First-principles data

At the DFT-r2SCAN level, a neutral zirconium-on-titanium antisite defect (ZrTi) (site 5 of 5) in ordered Zr0.25Ti0.75Si0.875Ge0.125 (Cm, #8) (supercell of 32 atoms) shows a mean radial displacement of the defect's first coordination shell (positive outward) of 0.048 Å and a largest displacement magnitude among host-lattice atoms of 0.062 Å. At the PET-MAD-S 1.6 (machine-learned potential) level, a neutral H interstitial in Cu14ZnIn (P4/mmm) (32-atom cell, from the pure elements) shows an energy of formation of 0.29 eV. At the r²SCAN-L level, V substituting for Sn in NbSnS2Se2 (P-3m1) (1 in 4) (remark: doubtful) shows a near-EF spin polarization of 24.41 % and a total spin moment per cell of 1.614 μ_B. According to optB88-vdW, the (010) facet of palladium diselenide (PdSe2) (Pa-3, #205) (thickness t = 6.0 Å) (remark: doubtful) has a vacuum work function of 5.20 eV. Measurements on PdSe2 (puckered pentagonal layered, Pbca) find a work function of 4.88 eV (film, 20 layers, Kelvin probe force microscopy). At the DFT-PBEsol level, Co substituting for Pd (next to 4 Pd, 3 Zn and 4 Zr) in Zr2Pd4ZnAl (P-3m1) (1 in 16) shows a N(E) within ~0.4 eV of EF of 0.579 states/eV per atom. At the DFT-HSE06 level, the (010) surface of Al4PAsSb2 (Cm) (4.1 Å film) shows a calculated band-gap energy of 2.36 eV. At the MACE-MPA-0 (machine-learned potential) level, a hafnium dopant on a tantalum site (HfTa) in Rh3Nb2Ta (P4/mmm, #123) (1 in every 4 substituted) shows a substitution energy E_sub of -0.27 eV. At the DFT-r2SCAN level, Nb6PtGe (Pm-3) shows a N(E) within ~0.4 eV of EF of 1.166 states/eV per atom. According to MACE-MPA-0 (machine-learned potential), the (10-10) facet of Sn2Al3CoLa3 (P-62m, #189) (thickness t = 12.8 Å) has a surface energy γ of 0.73 J m-2. According to MACE-MPA-0 (machine-learned potential), a neutral Ge vacancy in SnGeTe2 (Fdd2) (32-atom cell, from the pure elements) has an energy of formation of 0.11 eV. At the DFT-PBEsol level, a neutral Ta-on-Zr antisite in Hf3Zr3TaN8 (R-3m) (30-atom cell, from the pure elements) shows an energy of formation of 1.65 eV. According to TM, the (010) facet of BiSrO2Cl (P21/m, #11) (thickness t = 8.4 Å) (remark: doubtful: it includes the strain energy of another functional's geometry) has a surface energy γ of 0.57 J m-2. According to DFT-r2SCAN, Zn6MgO7 (I-4m2, #119) has a cell length a of 3.226 Å and a lattice constant c of 31.75 Å. At the DFT-PBEsol level, the (100) facet of NiCaSiGe2 (I4mm, #107) (thickness t = 6.3 Å) shows a vacuum work function of 4.18 eV. At the DFT-PBEsol level, ordered Mg0.6Hg0.4Se0.2Te0.8 (Cm, #8) shows an average volume per atom of 32.4 Å³/atom. According to r²SCAN+SOC, a neutral tantalum-on-platinum antisite defect (TaPt) (next to 6 Se) in a sheet of TaPt3TeSe7 (supercell of 36 atoms) has a N(E) within ~0.4 eV of EF of 0.143 states/eV per atom. At the PET-MAD-S 1.6 (machine-learned potential) level, tantalum nitride (TaN) (I41md, #109) shows an average volume per atom of 10.8 Å³/atom. In the lab, TaN (P6/mmm) shows a volume of 11.28 Å³/atom (diffraction). According to TM, wolframite-type ScNbO4 (P2/c) has a calculated widest DOS gap near the Fermi level EF of 3.723 eV and a calculated energy gap between occupied and unoccupied states of 3.723 eV. When it is measured, the band gap is 4.8 eV (monoclinic wolframite-type, powder, UV-vis diffuse reflectance). According to r²SCAN+SOC, the (100) facet of Mo5Nb2Ta (I4/mmm, #139) (thickness t = 11.2 Å) has a N(E) within ~0.2 eV of EF of 0.707 states/eV per atom. At the r²SCAN+D3(BJ)-ATM level, the (010) surface of Ba2Cu2BiS5 (C2/m) (8.1 Å film) shows a calculated band-gap energy of 0.00 eV. At the PET-MAD-S 1.6 (machine-learned potential) level, a neutral Mg-on-Ca antisite in CaMgAu2 (P4/mmm) (32-atom cell, from the pure elements) shows an energy of formation of 0.63 eV. According to DFT-HSE06, Al12NbTi6Ta5 (I4/mmm, #139) (remark: doubtful: it includes the strain energy of another functional's geometry) has a ΔE_mix vs. P4/mmm TiNbAl2 and P4/mmm TaTiAl2 of 0.897 meV/atom. At the DFT-PBEsol level, a neutral calcium vacancy defect (VCa) in InCaN (P4/nmm, #129) (supercell of 24 atoms) shows a N(E) within ~0.4 eV of EF of 0.289 states/eV per atom. According to r²SCAN+SOC, a lithium dopant on a zinc site (LiZn) in Hf2ZnCaN4 (Cmcm, #63) (1 in every 4 substituted) has a substitution energy E_sub of -0.19 eV.